First-principles data

compound; symmetry; case; measured; method; remark; result
Ag2ZnSiTe4; I-42m; -; -; r2SCAN+rVV10; -; theoretical minimum vertical band gap 0.488 eV
In2Al3N5 (indium aluminum nitride); R-3m; -; -; r²SCAN; -; "lowest optical phonon frequency at Γ (imaginary shown as negative) 92.40 cm-1; average lattice thermal conductivity at room temperature 11.60 W/(m·K); κ_lat ⊥ c at room temperature 12.86 W/(m·K); c-axis lattice thermal conductivity at room temperature 9.071 W/(m·K); isotropic average of the lattice thermal conductivity tensor at room temperature in the absence of isotopic disorder 11.61 W/(m·K)"
V-Au compound V5Au; Cmmm; -; -; HSE06; -; lowest optical phonon frequency at Γ (imaginary shown as negative) 125.4 cm-1
Ag2CaSnCl6 (silver calcium tin chloride); R3; -; -; PET-MAD-S 1.6 (machine-learned potential); -; "elastic stiffness coefficient c44 8.81 GPa; Poisson's ratio νH in the Hill approximation 0.407; longitudinal wave velocity of the polycrystalline aggregate 3.425 km s⁻¹; vt (polycrystal) 1.359 km s⁻¹; ΘD (elastic) 153.4 K"
Ti3Te2Se; R32; -; -; GGA-PBEsol; -; bulk modulus K 107 GPa
Zr-Ti-Au-Al compound ZrTi3Au4Al4; C2/m; -; -; GGA-PBEsol; -; bulk modulus K 141 GPa
HfPtS2Se2; Cm; -; -; rev-vdW-DF2; -; Poisson's ratio νH in the Hill approximation 0.287
MgTaPt2; P4/mmm; -; -; GGA-PBEsol; -; V/N 15.7 Å³ per atom
CsH2As; C2; -; -; r²SCAN; -; mean As-site bond distance (CN = 2) 1.531 Å
Fe-Mn-Pt compound FeMn2Pt; P4/mmm; -; -; PBEsol+DMFT; -; "maximum PM-phase persistent d-shell moment 1.952 Bohr magnetons; largest instantaneous d-electron local moment 2.738 Bohr magnetons; quasiparticle mass enhancement 3.894"
Mg-Zr compound MgZr3; Cmcm; -; -; r²SCAN; -; ΔHf 0.07 eV atom⁻¹
orthorhombic zinc silicon nitride; -; +3.6% shear strain between [001] and [100]; ZnSiN2 (Pna21): refractive index 2.179 (film, at 676.4 nm, in the basal plane, TE min guided mode, assumed to be n_x); r²SCAN; -; "lowest optical phonon frequency at Γ (imaginary shown as negative) 144.8 cm-1; average high-frequency dielectric constant 4.800; direction-averaged n(0) 2.191"
Rb2NaMgF6 (rubidium sodium magnesium fluoride); Fm-3m; -; -; vdW-DF-cx; without LO-TO splitting; highest optical phonon frequency at Γ 430 cm-1
BeCd2S2Se; I-4m2; -; -; HSE06; -; theoretical energy band gap 2.31 eV
La2GaSi3; Pmm2; -; -; GGA-PBEsol; without LO-TO splitting; highest optical phonon frequency at Γ 402 cm-1
Rh-In compound Rh2In3; P-3m1; -2.4% uniaxial strain along [0001]; -; SCAN; -; density of electronic states g(E) within roughly 0.2 eV on either side of the Fermi level 0.636 states/eV per atom
CuSnF6 (copper tin fluoride); P-1; -3% uniaxial strain along [010]; -; r²SCAN; -; lowest optical phonon frequency at Γ (imaginary shown as negative) 116.1 cm-1
GaB2 (gallium boride); P6/mmm; on the lattice of AlB2; -; LDA; -; density of electronic states g(E) within roughly 0.2 eV on either side of the Fermi level 0.138 states/eV per atom
Rb2HgGeSe4; I-42m; -; -; GGA-PBEsol; -; V/N 28.9 Å³ per atom
B5N2P2As; Imm2; -; -; HISS; -; theoretical minimum vertical band gap 2.117 eV
TiSi4C5; I-4m2; -; -; PET-OMAD-S (machine-learned potential); -; V/N 10.9 Å³ per atom
NiAs-type IrSn; P63/mmc; -; a = 3.99 Å (NiAs type); r²SCAN; -; "lattice parameter a 3.988 Å; c-axis lattice parameter 5.635 Å; D_calc 13.30 g cm⁻³; mean nearest-neighbor separation 2.699 Å"
Ca2BiBr (calcium bismuth bromide); R-3m; +2% uniaxial strain along [0001], other dimensions held; -; HSE06; -; theoretical energy band gap 1.13 eV
La2IrNi; R3m; -; -; HSE06+D3(BJ); -; ΔHf -0.36 eV atom⁻¹
GeSi3; Cmcm; -0.75% biaxial strain in the (001) plane; -; HSE06; -; theoretical energy band gap 1.04 eV
yttrium fluorosulfide (YSF); Pnma; -3% biaxial strain in the (001) plane, other dimensions held; -; GGA-PBEsol; -; "lowest optical phonon frequency at Γ (imaginary shown as negative) 43.85 cm-1; average high-frequency dielectric constant 4.769; direction-averaged n(0) 2.184"
tin disulfide (SnS2); Fd-3m; -; SnS2 (P-3m1): band gap 2.2 eV (298 K, direct); optPBE-vdW; -; theoretical energy band gap 1.07 eV
WNb3SSe7; P3m1; -; -; rVV10; -; "elastic stiffness coefficient c33 54.16 GPa; elastic stiffness coefficient c44 5.17 GPa; Poisson's ratio νH in the Hill approximation 0.312"
Mo2GeSi3; Amm2; -; -; SevenNet-l3i5 (machine-learned potential); -; lowest optical phonon frequency at Γ (imaginary shown as negative) 87.43 cm-1
Ga5As2Sb3; I-4m2; -; -; r²SCAN; -; "lowest optical phonon frequency at Γ (imaginary shown as negative) 49.45 cm-1; average lattice thermal conductivity at room temperature 19.07 W/(m·K); κ_lat ⊥ c at room temperature 21.50 W/(m·K); isotropic average of the lattice thermal conductivity tensor at room temperature in the absence of isotopic disorder 19.44 W/(m·K)"
SnAs2O6F2; P-3m1; -; -; HSE06+D3; doubtful: two programs disagree under rVV10; c-axis lattice parameter 6.139 Å
ZnTe; F-43m; -; volume 28.22 Å³/atom (diffraction); SOGGA; -; V/N 27.6 Å³ per atom